crystal, space group, case, theory, remark, result, measured
Hf2C, R-3m, -, PET-OMAD-S (machine-learned potential), -, C44 40.96 GPa; Poisson's ratio (Voigt–Reuss–Hill average) 0.275; longitudinal sound velocity vl (polycrystalline) 4.149 km/s; transverse wave speed cT in a polycrystalline solid 2.313 km/s; Debye temperature from elastic wave velocities 303.1 K, -
Pt6AgSb, Fm-3m, -, DFT (LDA), -, heat of formation -0.11 eV atom⁻¹, -
Y2Sc2Ge2N, I4/mmm, -, DFT (r2SCAN), -, D(E) averaged from about 0.2 eV below to about 0.2 eV above EF 0.801 states/eV per atom, -
Nb6C2ON3, Cm, "+2.4% biaxial strain in the (001) plane, other dimensions held", DFT (r2SCAN), -, average nearest-neighbor distance 2.109 angstrom; shortest C–X distance (X in the first shell) 2.089 angstrom; longest center-to-vertex distance in the C coordination polyhedron 2.246 angstrom, -
MgPt5, Cmmm, "uniaxial ε_[100] = +1.5%, ε⊥ = 0", PET-OMAD-S (machine-learned potential), -, lowest Γ-point phonon frequency excluding acoustic modes (imaginary reported as negative) 86.45 cm-1, -
MnFe2Co3, P4/mmm, "+2.4% biaxial strain in the (110) plane, other dimensions held", HISS, -, calculated E_gap 0.00 eV, -
NiAu2In4, R-3m, on the lattice of PdAu2In4, PET-OMat-S (machine-learned potential), -, lowest Γ-point phonon frequency excluding acoustic modes (imaginary reported as negative) 42.75 cm-1, -
BiGaO3, R-3, -, rVV10, doubtful: it relaxed to a cell whose proportions differ from the given one's by over 8%, lowest Γ-point phonon frequency excluding acoustic modes (imaginary reported as negative) 103.0 cm-1, -
RbCsMgCl4, I4mm, -, HSE06+BSE, -, EB of the lowest-lying direct exciton 0.860 eV; photon energy of the first optically allowed exciton resonance 5.545 eV; n at 589 nm including e–h interaction 1.763, -
SnGeCO6, P312, -, MACE-MPA-0+D3(BJ) (machine-learned potential), -, lowest Γ-point phonon frequency excluding acoustic modes (imaginary reported as negative) -625.1 cm-1, -
NbVPt3Zn, I4/mmm, -, AM05, doubtful: it includes the strain energy of another functional's geometry, energy relative to the composition-weighted average of V2Pt3Zn and Nb2Pt3Zn in their P4/mmm forms 8.921 meV per atom, -
Ca2Pt5AuAl4, Cmmm, under uniaxial strain of +0.75% in the [001] direction, DFT (r2SCAN), -, lowest Γ-point phonon frequency excluding acoustic modes (imaginary reported as negative) 16.17 cm-1, -
ordered Li3Sb0.5As0.5, P4/mmm, "SL with (m, n) = (1, 1)", DFT-PBEsol, -, Debye temperature from elastic wave velocities 411.0 K, -
Rb3Al2GaBi3H3, R3, "uniaxial ε_[1-100] = +3%, ε⊥ = 0", DFT-PBEsol, -, lowest Γ-point phonon frequency excluding acoustic modes (imaginary reported as negative) 45.14 cm-1, -
bismuth indate, Pnma, -, rev-vdW-DF2, -, atomic volume 13.9 Å3/atom, volume = 13.99 Å³/atom (diffraction)
KAlTe2, I4/mcm, -, PET-OMAD-S+D3(BJ) (machine-learned potential), -, ω_max(Γ) of the simulation cell 340.4 cm-1, -